{"compound": "intermetallic MnPtGa", "space_group": "F-43m, no. 216", "method": "DFT-PBEsol", "remark": "not the ground state", "magnetic moment [μB/atom]": 1.24, "experiment": "saturation moment per atom = 1.06 μB (C1_b half-Heusler)"}
{"compound": "L12 FePt3", "space_group": "Pm-3m", "method": "optB88-vdW", "remark": "not the ground state; doubtful: it includes the strain energy of another functional's geometry", "formation energy [eV/atom]": -0.19, "experiment": "formation enthalpy = -82.78 kJ/mol (high-temperature direct synthesis calorimetry)"}
{"compound": "WTiRu2O8", "space_group": "P2/m", "system": "+1.5% uniaxial strain along [001], other dimensions held", "method": "DFT-PBEsol", "density of states within about 0.4 eV of the Fermi level [states/eV per atom]": 0.519, "energy relative to the unstrained cell [meV/atom]": 2.224, "uniaxial stress, positive in tension [GPa]": 4.998}
{"compound": "cadmium metastannate", "space_group": "C2/m, no. 12", "system": "biaxially strained by +2.4% in the (100) plane, cell otherwise fixed", "method": "HSE06@PBE", "calculated band gap [eV]": 2.16, "experiment": "unstrained CdSnO3 (Pnma): optical gap = 3.0 eV (at an unstated temperature)"}